Q: What does DFT-PBEsol give for Mg3Sc3Pt2 (#189) (remark: without LO-TO splitting)?
A: The ω_max(Γ) is 289 cm⁻¹.

Q: What does DFT-r2SCAN give for MgAg5 (P-62m)?
A: The density is 8.958 g/cm³, the mean nearest-neighbour (NN) spacing is 2.903 Å, the unit-cell edge length a is 5.028 Å, the lattice parameter c is 4.772 Å and the average distance from the Ag site to its 12 nearest neighbors is 2.909 Å.

Task: estimate the DFT-r2SCAN result for Cu2HgGeS2Te2 (#5) ((010) biaxial strain, ε = -1%).
Answer: volume per atom 23.8 Å³/atom

Q: What does DFT-PBEsol give for Ca2ZrSnN4 (P2/m) (at 4 GPa)?
A: The lowest Γ-point phonon frequency excluding acoustic modes (imaginary reported as negative) is 104.6 cm⁻¹.

Task: estimate the r2SCAN+D4 result for In2SSe2 (#44).
Answer: volume per atom 28.3 Å³/atom

Q: What does DFT-HSE06 give for Al2PSb (Pmc21) (+2.4% uniaxial strain along [001])?
A: The calculated lowest direct band-gap energy E_dir is 1.484 eV.

When unstrained CaSO4 (Cmcm) is measured, the highest zone-centre phonon is 1160 cm⁻¹ (Raman).
Q: What does DFT-PBEsol give for anhydrite (CaSO4) (Cmcm) (-0.8% uniaxial strain along [100]) (remark: without LO-TO splitting)?
A: The ω_max(Γ) is 1128 cm⁻¹.

Q: What does DFT-r2SCAN give for Al4Se3S3 (#1)?
A: The enthalpy of formation is -1.13 eV per atom.

Task: estimate the optPBE-vdW result for Sr2IrGaN (P4/mmm).
Answer: enthalpy of formation -0.58 eV per atom

Q: What does WC give for In5As4Sb (I-4m2) (remark: without LO-TO splitting)?
A: The ω_max(Γ) is 223 cm⁻¹.

Q: What does DFT-HSE06 give for YSi2TaSe8 (#119)?
A: The calculated lowest direct band-gap energy E_dir is 1.225 eV and the orientationally averaged effective hole mass (harmonic average) is 0.843 m_0.

Experiment gives Al0.8In0.2N (alloy, P63mc) an electronic permittivity of 4.8 (film, along c, 300 K, spectroscopic ellipsometry).
Task: estimate the DFT-PBEsol result for InAl4N5 (#82).
Answer: lowest Γ-point phonon frequency excluding acoustic modes (imaginary reported as negative) 196.6 cm⁻¹, orientationally averaged electronic relative permittivity εr,∞ 5.200, direction-averaged lattice contribution to the thermal conductivity at 300 K 72.65 W m-1 K-1, κL perpendicular to c at 300 K 75.04 W m-1 K-1, c-axis κ_lat at 300 K 67.87 W m-1 K-1 and isotopically pure lattice thermal conductivity κ_pure at 300 K, averaged over x, y and z 72.87 W m-1 K-1